Computed values

SevenNet-l3i5 (machine-learned potential) predicts that MnCoIr (#74) (remark: not the ground state) has a frequency of the lowest Γ-point optical mode (negative values denote imaginary frequencies) of -83.44 cm⁻¹.
PET-OMat-S (machine-learned potential) gives ZnFeNiO$_{4}$ (#74) a V/N of 10.7 Å³/atom.
DFT-r2SCAN gives NaYbSe2 (R-3m) (remark: 4f levels left out) a hole conductivity effective mass (directional harmonic mean) of 0.425 m₀.
SevenNet-l3i5 (machine-learned potential) predicts that ScAl3O6 (R3) (remark: without LO-TO splitting) has a highest phonon wavenumber at q = 0 (without LO–TO splitting) of 699 cm⁻¹.
rev-vdW-DF2 gives LaYO$_{3}$ (#156) ((0001) in-plane biaxial strain of -1.2%) a V/N of 14.8 Å³/atom.
DFT (LDA) predicts that SnGe (#194) has a longitudinal wave velocity of the polycrystalline aggregate of 3.520 km s⁻¹, an isotropic aggregate V$_{S}$ of 1.659 km s⁻¹ and a Θ$_{D}$ (elastic) of 195.2 K.
PET-OMat-S (machine-learned potential) gives Na2SO4 (Cmcm) a frequency of the lowest Γ-point optical mode (negative values denote imaginary frequencies) of 27.09 cm⁻¹.
DFT (LDA) predicts that Sr2TiMoO6 (#87) has a density of states N(E) averaged over approximately E$_{F}$ ± 0.2 eV of 0.315 states/eV per atom and a largest local spin magnetic moment μ$_{spin}$ of 0.000 μB.
DFT-PBE predicts that a 2D sheet of SnBi$_{2}$Te$_{4}$ has a mean in-plane stiffness (2D Young's modulus) of 68.27 N/m.
PBE+rVV10L predicts that GeSi$_{5}$N$_{8}$ (#216) has a calculated direct band gap of 3.487 eV.
DFT (LDA) predicts that CuInAsCl (#24) (+2% equibiaxial strain in (100), other strain components zero) has an E$_{strained}$ − E$_{unstrained}$ of 5.729 meV per atom and a mean in-plane stress σ$_{∥}$ (positive = tensile) of 1.855 GPa.
DFT-PBEsol gives Ta$_{3}$VO$_{10}$ (#6) a V/N of 13.4 Å³/atom.
When CuInSe2 (I-42d) is measured, the highest zone-centre phonon is 212 cm⁻¹ (unpolarised far-infrared reflectivity). PET-OMat-S (machine-learned potential) predicts that CuInSe$_{2}$ (#160) (remark: without LO-TO splitting) has a highest phonon wavenumber at q = 0 (without LO–TO splitting) of 218 cm⁻¹.
rev-vdW-DF2 gives SnGeBi$_{2}$Te$_{5}$ (#160) ((0001) in-plane biaxial strain of -1.2%) an E$_{strained}$ − E$_{unstrained}$ of 2.086 meV per atom and a mean in-plane stress σ$_{∥}$ (positive = tensile) of -0.822 GPa.
DFT-PBEsol predicts that Zn$_{4}$Te$_{3}$S (#8) (P1 ordering, 46% unlike pairs) has a ΔE vs. Cm order of -9.157 meV per atom.
Experimentally, unstrained SiC (4H, P63mc) has a hole mass of 1 m_e (density-of-states). DFT-PBEsol gives 27R-SiC (R3m) (+0.5% biaxial strain in the (0001) plane) a hole conductivity effective mass (directional harmonic mean) of 0.620 m₀, an E$_{strained}$ − E$_{unstrained}$ of 0.930 meV per atom and a mean in-plane stress σ$_{∥}$ (positive = tensile) of 2.926 GPa.
DFT-PBE predicts that Ba2TiVS6 (P-3m1) has an E$_{f}$ of -1.69 eV/atom.
DFT-PBE gives Cs2SnI6 (Fm-3m) (-2.25% uniaxial strain along [111]) (remark: doubtful: the gap is so narrow that the bands may be inverted) a hole conductivity effective mass (directional harmonic mean) of 0.973 m₀.
DFT-r2SCAN gives Ba$_{2}$Cr$_{2}$O$_{5}$ (#55) a calculated lowest unoccupied minus highest occupied band energy on the Brillouin-zone sampling grid (can exceed the band gap, 0 if smaller than 0.1 eV) of 0.50 eV.
DFT-PBEsol predicts that Dion–Jacobson RbLaTa$_{2}$O$_{7}$ ((110) in-plane biaxial strain of +2%) has a calculated direct band gap of 2.342 eV.
DFT-PBEsol predicts that NbMoO$_{5}$ (#38) ((001) in-plane biaxial strain of -1.2%) (remark: doubtful) has an E$_{strained}$ − E$_{unstrained}$ of 4.795 meV per atom.
revTPSS predicts that BiAlO$_{3}$ (#160) has a calculated E$_{gap}$ of 2.40 eV.
Experimentally, CdS (F-43m) has a highest zone-centre phonon of 246 cm⁻¹ (film, 4.1 nm, 100 K, in situ resonant Raman). Stillinger-Weber (force field) predicts that wurtzite CdS ((0001) in-plane biaxial strain of -2.4%) (remark: without LO-TO splitting) has a highest phonon wavenumber at q = 0 (without LO–TO splitting) of 395 cm⁻¹.
DFT-r2SCAN predicts that TiPtNi$_{2}$Si$_{4}$ (#6) (remark: doubtful: the average over energy may be far from the value at the Fermi level itself, and can even change the other way) has a density of states N(E) averaged over approximately E$_{F}$ ± 0.2 eV of 0.533 states/eV per atom.
GFN1-xTB (tight binding) predicts that Co2NiSi6 (P-3m1) (+2.4% uniaxial strain along [0001]) has a V/N of 14.1 Å³/atom.
DFT-r2SCAN predicts that Nb2SnC MAX phase (P63/mmc) has an E$_{f}$ of -0.52 eV/atom.
PBE+U gives RbPbFeF$_{5}$ (#74) an E$_{f}$ of -2.63 eV/atom.
DFT (LDA) gives ZrTiO$_{4}$ (#115) a V/N of 10.1 Å³/atom.
In the lab, BaS2 (C2/c) shows a volume of 29.04 Å³/atom (diffraction). SevenNet-l3i5 (machine-learned potential) predicts that BaS$_{2}$ (#15) has a V/N of 30.4 Å³/atom.
DFT-PBE predicts that Mn2Fe5Pt (Amm2) (on the lattice of Mn2Fe5Ni) has a density of states N(E) averaged over approximately E$_{F}$ ± 0.2 eV of 1.386 states/eV per atom, a spin polarization near the Fermi level of 8.07 % and a largest local spin magnetic moment μ$_{spin}$ of 2.197 μB.
DFT (LDA) gives α-SnO (#129) (+3% equibiaxial strain in (001), other strain components zero) (remark: doubtful: it includes the strain energy of another functional's geometry) an E$_{strained}$ − E$_{unstrained}$ of 43.78 meV per atom.
DFT-PBE predicts that Pt$_{2}$Si$_{3}$ (#194) (remark: doubtful: it includes the strain energy of another functional's geometry) has an E$_{f}$ of -0.48 eV/atom.